First-principles data

1. WS3 (space group Pm-3m), +1.5% biaxial strain in the (001) plane: GFN1-xTB (tight binding) lowest Γ-point phonon frequency excluding acoustic modes (imaginary reported as negative) -38.24 cm⁻¹
2. Rb5PI2 (space group P4/mmm, #123), under 1 GPa: PBE+D3(BJ) calculated band gap Eg 0.75 eV
3. LN (LiNbO3) (space group P2_1/c, #14): GGA-PBEsol lattice parameter a 6.199 Å, b lattice parameter 8.188 Å, c 9.420 Å, theoretical density 4.107 g/cc, mean distance to the closest neighbouring atom 1.902 Å, lattice angle β of the conventional cell 90.10 degrees [expt.: LiNbO3 (trigonal 3m, R3c): density = 4.64 g/cm³ (single crystal)]
4. strontium lead tin oxide Sr2PbSnO6 (space group P4/mmm, #123), under 4 GPa: DFT-LDA lattice parameter a 5.762 Å, c 4.075 Å, theoretical density 7.329 g/cc, mean distance to the closest neighbouring atom 2.184 Å, average distance from the Pb site to its 6 nearest neighbors 2.067 Å
5. aluminum gallium phosphide AlGaP2 (space group P3m1, #156): r2SCAN+D3(BJ)-ATM mean atomic volume 20.2 Å³ per atom
6. ZrSiC2 (space group P63mc): GGA-PBEsol (remark: doubtful) average electronic part of the relative permittivity 14.55, long-wavelength refractive index n∞ averaged over polarisation directions 3.815
7. silver copper sulfide Ag3CuS2 (space group Ibam, #72): mBJ calculated band gap Eg 1.24 eV [expt.: Ag3CuS2 (jalpaite, I41/amd): optical gap = 1.05 eV (optical reflectance)]
8. MoTe4Br, 2D sheet, ΔL/L0 = +2% along the in-plane direction orthogonal to a shortest lattice vector, other dimensions clamped: SevenNet-0 (machine-learned potential) (remark: without LO-TO splitting) highest-frequency Γ mode without LO–TO splitting 211 cm⁻¹
9. Cd2ZnS2Se (space group Imm2, #44), -3.6% uniaxial deformation along [010]: GGA-PBEsol longest Zn bond length in the first coordination shell 2.453 Å, strain averaged over the two transverse directions 1.208 %
10. perovskite cesium cadmium fluoride: PBE+SOC mean atomic volume 18.4 Å³ per atom
11. RbLaHf2O6 (space group P4/mmm): GGA-PBE theoretical density 7.932 g/cc, mean distance to the closest neighbouring atom 2.229 Å, lattice parameter a 4.132 Å, c 8.307 Å, average distance from the Hf site to its 6 nearest neighbors 2.082 Å
12. InBP2 (space group P-6m2, #187): rev-vdW-DF2 average electron speed at the Fermi level 3.048 10⁵ m/s
13. tantalum niobium nitride Ta5NbN6 (space group Cm, #8): PET-MAD-S 1.6 (machine-learned potential) E_form -1.30 eV atom⁻¹
14. Nb5MoC3B3 (space group P3m1, #156), under 5 GPa: r²SCAN mean atomic volume 11.4 Å³ per atom
15. Co-Au-In compound CoAuIn4 (space group R-3m, #166), -2.4% biaxial strain parallel to (10-10): CHGNet 0.3.0 (machine-learned potential) ΔE vs. the undeformed cell 1.973 meV/atom, average in-plane stress (σxx + σyy)/2 (tensile > 0) -0.566 GPa
16. L10 PtPd, +1.5% biaxial strain parallel to (001): GGA-PBE calculated band gap Eg 0.00 eV
17. Ta3Nb2Ru5 (space group P2/m), +4.5% shear strain between [001] and [010]: PET-OMat-S (machine-learned potential) ΔE vs. the undeformed cell 10.27 meV/atom, shear stress σs 4.518 GPa
18. hafnium tantalum niobium nitride HfTaNb2N4 (space group P3m1, #156), lattice parameters set to TiTaNb2N4 values: r²SCAN mean distance to the closest neighbouring atom 2.199 Å, average distance from the Hf site to its 6 nearest neighbors 2.240 Å
19. Mg2PBr (space group R3m, #160): GW (G₀W₀@PBE) calculated band gap Eg 1.36 eV
20. HTaO3 (space group R-3c, #167): r²SCAN E_form -2.18 eV atom⁻¹
21. As2SeS2, 2D sheet, biaxial strain ε∥ = +1%: HSE calculated min. direct gap 3.223 eV
22. hafnium niobium nitride Hf2Nb3N5 (space group P-6m2, #187): DFT-LDA theoretical density 10.83 g/cc, mean distance to the closest neighbouring atom 2.212 Å, lattice parameter a 2.962 Å, c 14.24 Å, average distance from the Hf site to its 6 nearest neighbors 2.249 Å
23. α-PbO2-type SnO2 (space group Pbcn): rigid-ion Morse (force field) mean atomic volume 11.8 Å³ per atom [expt.: SnO2 (P42/mnm): volume = 11.92 Å³/atom (diffraction)]
24. Sc2Se2Te (space group R3m): MACE-MPA-0+D3(BJ) (machine-learned potential) G_VRH 25.82 GPa, modulus of elasticity (Hill average) 60.14 GPa, second-order elastic constant C11 87.00 GPa, second-order elastic constant C12 16.86 GPa, second-order elastic constant C13 4.88 GPa, second-order elastic constant C33 52.99 GPa
25. CsCl-type LaZn (space group Pm-3m, #221): revPBE near-Fermi-level density of states (DOS, window half-width ≈ 0.2 eV) 1.062 states/eV per atom, average electron speed at the Fermi level 4.050 10⁵ m/s
26. indium gallium nitride InGaN2 (space group P3m1, #156), under +1.2% shear between [0001] and [1-100]: GFN1-xTB (tight binding) (remark: without LO-TO splitting) highest-frequency Γ mode without LO–TO splitting 465 cm⁻¹
27. barium aluminum tin oxide BaAl2SnO6 (space group P4/mmm, #123): r2SCAN+rVV10 (remark: doubtful) near-Fermi-level density of states (DOS, window half-width ≈ 0.2 eV) 0.097 states/eV per atom
28. strontium cadmium tin oxide SrCdSn2O6 (space group R3, #146): GGA-PBEsol E_form -1.92 eV atom⁻¹
29. NbTa3Si4 (space group Pmmm), at 20 GPa: GGA-PBEsol mean atomic volume 14.1 Å³ per atom
30. Co-Pt-Ni compound Co6PtNi (space group P-6m2, #187), +2% uniaxial deformation along [11-20]: BLYP calculated band gap Eg 0.00 eV
31. silver antimony selenide (AgSbSe2) (space group P3m1, #156): HSE06+D3(BJ) calculated min. direct gap 0.743 eV
32. CoNiSi2 (space group Pmn21): GGA-PBEsol near-Fermi-level density of states (DOS, window half-width ≈ 0.2 eV) 0.348 states/eV per atom